Computed values

MgHgSe2 in I-42d by HSE06 -> theoretical smallest direct band-gap energy Eg,dir 1.66 eV, theoretical band gap in the presence of spin-orbit coupling 1.54 eV
Bi1 Nb1 Ti2 in P4/mmm by PBEsol -> magnetic moment 0.0 Bohr magnetons per atom
Se3 Ta1 in P2_1/m by r2SCAN+D4 -> shear modulus 25 GPa, elastic modulus (E) 63 GPa
α-AgGaO2 in R-3m by r2SCAN -> calculated density 7.24 g/cm3, signed distance to the hull of all other phases (positive above) -65 meV per atom, E_coh 4.24 eV/atom
Fe2MnSi in Fm-3m by the study of a magnetic slab (r2SCAN) -> surface enhancement of the magnetic moment of the most magnetic element 0.65 μ_B
Mn3 Zn11 in Cmmm by r2SCAN -> shear modulus 52 GPa, elastic modulus (E) 131 GPa
O3 W1 in P2_1/c by r2SCAN+U -> magnetic moment 0.0 Bohr magnetons per atom
Ag18NiN6Se5O18 in P3 by r2SCAN -> bulk modulus B0 61 GPa
Al4 Ca12 Fe4 O48 Si4 Ti1 Zr7 in P1 by r2SCAN+U -> volume per atom 12 Å3/atom
wurtz-stannite Li2CdSnS4 by r2SCAN -> calculated density 3.40 g/cm3, signed distance to the hull of all other phases (positive above) -10 meV per atom, E_coh 3.41 eV/atom
Bi15 Hf1 S48 Sc16 in R3 by r2SCAN -> shear modulus 27 GPa, elastic modulus (E) 71 GPa
Ti2MoHg in Fm-3m by r2SCAN -> volume per atom 17 Å3/atom
Se8 Zr5 in C2/m by r2SCAN -> heat of formation -1.6 eV/atom
Ge6 Hf5 Sc5 in Amm2 by a learned potential, on slabs that it relaxed and DFT didn't -> ⟨γ⟩_Wulff (MLIP-relaxed slabs, not DFT-relaxed) 1.88 J m-2, percentage area of the dominant form in the equilibrium habit, from slabs optimised with a machine-learned interatomic potential and not DFT 23 %, equilibrium morphology flatness from MLFF-optimised slabs without DFT re-optimisation 1.193, equilibrium crystal shape (ECS) elongation from MLFF-relaxed slabs without DFT relaxation 1.01, sphericity of the equilibrium crystal shape from slabs relaxed with a machine-learning potential rather than DFT 0.96
rhombohedral NdOF in R-3m by optB86b-vdW -> heat of formation -3.9 eV/atom; vs expt.: formation enthalpy = -1202 kJ/mol, or -4.152 eV/atom (powder, 298 K, oxide melt drop solution calorimetry)
Mo3 Se4 in R-3, (10-11) surface plane by r2SCAN -> ΔE_O* (r2SCAN) 0.43 eV, ΔE_C* (r2SCAN) 3.21 eV, r²SCAN adsorption energy difference ΔE_C* − ΔE_O* 2.776 eV
Mg1 O2 Zn1 in Pna2_1 by HSE06 with spin-orbit coupling where it matters, at 300 K -> density of states effective mass for electrons mde with the HSE06 hybrid functional 0.33 m_e
CaV3O6 in P42/nmc by r2SCAN+U -> calculated density 4.61 g/cm3, signed distance to the hull of all other phases (positive above) 44 meV per atom, density of states at the Fermi energy 0.14 per eV per atom
Cd8 Hg3 Re1 Te12 in P1 by r2SCAN+rVV10 -> volume per atom 34 Å3/atom
Ir1 Ni3 Sb8 in P2/m by r2SCAN -> heat of formation -0.2 eV/atom
Ni2 Si1 in Pnma by LDA -> volume per atom 10 Å3/atom; vs expt.: volume = 10.92 Å³/atom (diffraction)
Ge15 In1 O56 Sc16 in R-3m by r2SCAN (remark: the magnetic order is undecided) -> maximum on-site magnetic moment 0.09 μ_B, Js 0.01 T, Fermi-level spin polarization magnitude 95 %
Mn3 Pd5 in Cmmm, (221) surface plane by RPBE -> DFT-RPBE adsorption energy Ead of molecularly adsorbed O2 -0.85 eV
N1 Sc3 Zn1 in R-3c, (10-14) surface plane by r2SCAN -> surface energy per unit area 1.8 J m-2